CuInNi2 (P4/mmm, no. 123) by r2SCAN → Debye temperature (elastic) 383.5 K
CuPd2Sn4 (R-3m, no. 166), [0001]–[1-100] shear strain: +3.6% by PBEsol → lowest optical phonon frequency at Γ (imaginary shown as negative) 50.96 cm-1
AsBa2SnZn2 (P-6m2, no. 187) by MACE-MPA-0 (machine-learned potential) → bulk modulus B0 36 GPa
Ag2BaF8 (I422, no. 97) by PBEsol (remark: doubtful) → c-axis lattice parameter 11.89 Å
HfSc2Zn6 (P6/mmm, no. 191) by MACE-MPA-0 (machine-learned potential) (remark: without LO-TO splitting) → ω_max(Γ) 219 cm-1
AsK2Li (R3m, no. 160) by r2SCAN → density 2.258 g cm⁻³, average nearest-neighbor distance 3.075 Å, cell parameter a 4.893 Å, average As-site bond length (3 nearest neighbors) 2.825 Å
PdRb2SSe (Imm2, no. 44) by PET-OMat-S (machine-learned potential) → lowest optical phonon frequency at Γ (imaginary shown as negative) 51.41 cm-1
Br4Cl2CsRb5 (C2/m, no. 12) by PBEsol → bulk modulus B0 14 GPa
Pt2RhTa (P4/mmm, no. 123) by SCAN (remark: doubtful: it includes the strain energy of another functional's geometry) → E_f -0.79 eV per atom
Au6In (C2/m, no. 12) by optB86b-vdW (remark: doubtful: it includes the strain energy of another functional's geometry) → E_f -0.07 eV per atom
CrIrTe (Cmcm, no. 63) by LDA (remark: doubtful: it includes the strain energy of another functional's geometry) → E_f -0.22 eV per atom
Bi2BrO4Sc (P4/mmm, no. 123) by LAK (remark: doubtful: it includes the strain energy of another functional's geometry) → E_f -2.14 eV per atom
AlSnTe3 (P-31m, no. 162) by rVV10 → C33 31.01 GPa, C44 1.29 GPa, Hill-averaged Poisson ratio 0.366
N2NbZr (P4/mmm, no. 123), [110]–[001] shear strain: +1.12% by PBEsol → density of electronic states g(E) within roughly 0.2 eV on either side of the Fermi level 0.437 states/eV per atom, Fermi velocity averaged over the Fermi surface 8.500 10⁵ m/s, energy relative to the unstrained structure 0.407 meV/atom, shear component of the stress tensor 1.137 GPa
Hg8Se5Te3 (P3m1) by PET-OMAD-S (machine-learned potential) → polycrystalline shear modulus in the Voigt-Reuss-Hill approximation 12.20 GPa, polycrystalline Young's modulus (Hill) 33.58 GPa, C11 62.02 GPa, C12 41.04 GPa, C13 31.41 GPa, C33 76.53 GPa
delafossite CuO2Sc (R-3m, no. 166) by HSE03 → calculated VBM–CBM gap 3.41 eV; vs observed: optical gap 3.88 eV (3-layer polytype, powder, UV-vis absorption spectra)
Ca5Te3SSe (Cm) by SevenNet-0 (machine-learned potential) → mean atomic volume 29.7 Å3/atom
Ta2Cu (I4/mcm) by r2SCAN → ρ0 × λ (∥ c) 12.73 10⁻¹⁶ Ω m²
CdSe3TeZn3 (Cm, no. 8), uniaxial [001] strain of +1.5% by PBEsol → lowest optical phonon frequency at Γ (imaginary shown as negative) 29.21 cm-1
Pb4SSe2Te (R3m, no. 160) by HSE06 → E_f -0.55 eV per atom
Sn2GePb9 (P3m1) by HSE06 → calculated VBM–CBM gap 0.00 eV
AgAsLi2 (P6_3/mmc, no. 194) by r2SCAN → E_f -0.55 eV per atom
C2GePb3 (Imm2, no. 44) by LAK → calculated VBM–CBM gap 0.00 eV
TaNbMn2 (P4/mmm) by r2SCAN+rVV10 → mean atomic volume 14.1 Å3/atom
GaInS2Te (Cmc2_1, no. 36) by PBEsol+D3(BJ) → mean atomic volume 23.6 Å3/atom
MgZr3 (P-6m2, no. 187) by PET-OMat-S (machine-learned potential) → polycrystalline shear modulus in the Voigt-Reuss-Hill approximation 28.52 GPa, polycrystalline Young's modulus (Hill) 75.32 GPa, C11 105.3 GPa, C12 52.56 GPa, C13 44.43 GPa, C33 138.0 GPa
AlGaLu4Pt4 (C2/m, no. 12) by vdW-DF2 (remark: doubtful: it includes the strain energy of another functional's geometry) → enthalpy of mixing ΔH_mix from the Immm end members Lu2Pt2Al and Lu2Pt2Ga -3.064 meV/atom
Ca2CuIrN2 (Pmmm, no. 47) by optB88-vdW → calculated VBM–CBM gap 0.00 eV
AgScSeTe (R-3m, no. 166) by WC → calculated Eg^dir 1.171 eV
C2SiTi (P6_3mc, no. 186), under biaxial strain of -4.5% in the (10-10) plane by rMS-RPBEl → mean atomic volume 11.2 Å3/atom
Br4Cs5H (C2/m, no. 12) by HSE06 (remark: doubtful: it includes the strain energy of another functional's geometry) → E_f -1.60 eV per atom
Pb7Sn3 (C2/m, no. 12), under biaxial strain of +1% in the (001) plane by PBEsol → lowest optical phonon frequency at Γ (imaginary shown as negative) 23.21 cm-1